First-principles data

* HfZrTi₂O₈ (Pmmm), +1% biaxial strain in the (001) plane: GGA-PBE lattice constant a 3.155 Å, lattice constant b 6.800 Å, lattice constant c 6.744 Å, density 5.663 g/cm³, mean distance to the nearest neighbour 2.030 Å, shortest distance from O to its first shell of neighbours 2.010 Å
* tetragonal diiron arsenide: GGA-PBE volume 13 Å³/atom; vs observed: volume = 13.10 Å³/atom (diffraction)